Computed values

Hf4S2Se3Te3 (P3m1, No. 156), under uniaxial strain of -2% in the [1-100] direction
functional: PBE+D3(BJ)
average strain perpendicular to the loading direction: 0.380 %

MnFeNi6 (P4/mmm)
functional: MEAM (force field)
incompressibility: 180 GPa

ScInN2 (R-3m, No. 166)
functional: PET-MAD-S 1.6 (machine-learned potential)
Hill shear modulus: 114.2 GPa
VRH Young's modulus: 286.4 GPa
c11: 384.3 GPa
c12: 109.4 GPa
c13: 95.04 GPa
c33: 374.3 GPa

La3YO6 (Cm, No. 8), (001) biaxial strain, ε = -2%
functional: PBEsol
unit cell dimension a: 13.35 Å
length of lattice vector b: 3.781 Å
lattice constant c: 6.741 Å
density ρ: 6.734 g/cm³
nearest-neighbor distance averaged over all atoms: 2.313 Å
shortest Y–neighbor distance in the first coordination shell: 2.210 Å

In6P5As (C222, No. 21), (001) biaxial strain, ε = -2.4%
functional: r²SCAN
strain energy per atom: 8.962 meV per atom
average in-plane normal stress (+ tensile, − compressive): -2.345 GPa

CoNiCu2 (Cmmm, No. 65)
functional: LDA
net spin moment: 0.5 μB/atom

Ca3BaO (Pm-3m, No. 221)
functional: MACE-MPA-0 (machine-learned potential)
Hill shear modulus: 7.83 GPa
VRH Young's modulus: 21.37 GPa
c11: 26.59 GPa
c12: 26.27 GPa
c44: 25.31 GPa

Pb2SSe (P4/nmm, No. 129)
functional: rev-vdW-DF2
density ρ: 7.805 g/cm³
nearest-neighbor distance averaged over all atoms: 2.985 Å
unit cell dimension a: 4.294 Å
lattice constant c: 12.13 Å
average of the 3 shortest interatomic distances from the Pb site: 3.015 Å

zinc blende CdS, (001) biaxial strain, ε = -3%
functional: Stillinger-Weber (force field)
atomic volume: 24 Å³/atom
experiment: unstrained CdS (F-43m): volume 24.81 Å³/atom (diffraction)

orthorhombic perovskite LaCrO3
functional: PBE0
remark: not the ground state
largest atomic spin magnetic moment: 2.448 μB
experiment: ordered moment 2.49 μB (powder, for Cr, neutron diffraction)

Fe2Ni (Fd-3m, No. 227)
functional: MACE-MPA-0 (machine-learned potential)
formation enthalpy: 0.2 eV per atom

ScLuSi2O7 (C2, No. 5)
functional: PBE
directionally averaged hole effective mass (harmonic mean): 3.123 mₑ

CdZn2STe2 (Cm, No. 8)
functional: r2SCAN+rVV10
conduction-band effective mass: 0.12 mₑ

Zr2CoNiSi4 (Pm)
functional: PBEsol
shortest Ni–neighbor distance in the first coordination shell: 2.282 Å
maximum first-shell Ni–neighbour separation r_max: 2.608 Å

HfZrO4 (P-4m2), +0.8% biaxial strain in the (110) plane
functional: PBEsol
unit cell dimension a: 3.578 Å
lattice constant c: 5.195 Å
density ρ: 8.334 g/cm³
nearest-neighbor distance averaged over all atoms: 2.066 Å
shortest Hf–neighbor distance in the first coordination shell: 2.061 Å
maximum first-shell Hf–neighbour separation r_max: 2.061 Å

Mg2ZrTiO6 (P4/mmm)
functional: r2SCAN+rVV10
c33: 357.1 GPa
c44: 58.33 GPa

SrHfPt2 (Amm2, No. 38)
functional: vdW-DF-C09
formation enthalpy: -0.7 eV per atom

γ-NaFeO2
functional: PBEsol
net spin moment: 0.0 μB/atom
experiment: NaFeO2 (R-3m): saturation moment per atom 1.25 μB (in a saturating field, pulsed-field magnetization to 25 T)

K5NCl2 (P4/mmm)
functional: revPBE
remark: doubtful
electronic density of states near the Fermi level (within about 0.2 eV): 0.206 states/eV per atom

SrZrO3 (P4mm, No. 99)
functional: GW (G₀W₀@PBE)
calculated band-gap energy: 5.0 eV

Ta2Ag (I4/mcm)
functional: PET-OMat-S (machine-learned potential)
incompressibility: 190 GPa

CoPd2Ni (P4/mmm)
functional: PBE
unit cell dimension a: 3.822 Å
lattice constant c: 3.635 Å
density ρ: 10.33 g/cm³
nearest-neighbor distance averaged over all atoms: 2.637 Å

NbVO5 (Cm, No. 8), (001) biaxial strain, ε = -3.6%
functional: PBEsol
unit cell dimension a: 11.86 Å
length of lattice vector b: 3.568 Å
lattice constant c: 4.182 Å
density ρ: 4.203 g/cm³
nearest-neighbor distance averaged over all atoms: 1.745 Å
shortest Nb–neighbor distance in the first coordination shell: 1.755 Å

LaCuOS (P4/nmm, No. 129), (110) biaxial strain, ε = +1.5%
functional: PBE
remark: without LO-TO splitting
highest Γ-point phonon frequency: 456 cm^-1